Computed values

[optPBE-vdW] SrMg6Zn4 (space group P-6m2), Pb substituting for Mg (12-fold site), 1 in 18: density of states N(E) averaged over approximately EF ± 0.4 eV = 0.371 states/eV per atom
[MS0] tetragonal TiCoNi2Al4 (space group #123), hafnium-on-titanium substitution (Hf_Ti), site fraction 1/4 (remark: doubtful: it includes the strain energy of another functional's geometry): substitution energy = 0.4 eV
[DFT-HSE06] orthorhombic ScNbO4 (space group #63): calculated E_gap = 5.1 eV [expt.: ScNbO4 (monoclinic wolframite-type, P2/c): band gap 4.8 eV (powder, UV-vis diffuse reflectance)]
[DFT-PBEsol] NaCdAs (space group Pnma), (001) surface, 16.0 Å film: specific surface energy = 0.5 J m⁻²
[GW (G₀W₀@r2SCAN)] cubic perovskite BaZrO3: calculated largest energy gap near the Fermi level = 4.829 eV, calculated E_gap (HOMO-LUMO) = 4.829 eV [expt.: band gap 5.33 eV (cubic perovskite)]
[HSE06+D3(BJ)] beta-TeI (space group #12), selenium-on-tellurium substitution (Se_Te) (5-fold site), site fraction 1/12 (remark: doubtful: it includes the strain energy of another functional's geometry): substitution energy = 0.1 eV
[DFT-r2SCAN] B3 BeTe: atomic volume = 23 Å3/atom
[DFT-r2SCAN] rhombohedral Zr2V3Ir (space group #166): C33 = 308.4 GPa, C44 = 83.97 GPa, Hill-averaged Poisson ratio = 0.323, longitudinal sound speed in the polycrystalline material = 5.705 km s⁻¹, polycrystalline transverse sound velocity = 2.917 km s⁻¹, θD from the mean sound velocity = 382.1 K
[DFT-PBEsol] tetragonal Hf2TaNi(110) surface (space group #123), d_slab = 8.8 Å: specific surface energy = 2.1 J m⁻²
[DFT-HSE06] orthorhombic CaVO3(100) surface (space group #62), d_slab = 8.0 Å (remark: doubtful: it includes the strain energy of another functional's geometry): specific surface energy = 0.2 J m⁻²
[DFT-PBEsol] cubic Ta2NbRu (space group #225), neutral ruthenium vacancy (V_Ru), 32-atom cell, μi = μi(pure element): formation energy E_f = 4.8 eV
[DFT-r2SCAN] Pd5SnSe2, free-standing 2D crystal: lattice parameter along the a axis = 4.030 angstrom, thickness d from the bottommost to the topmost atom = 6.869 angstrom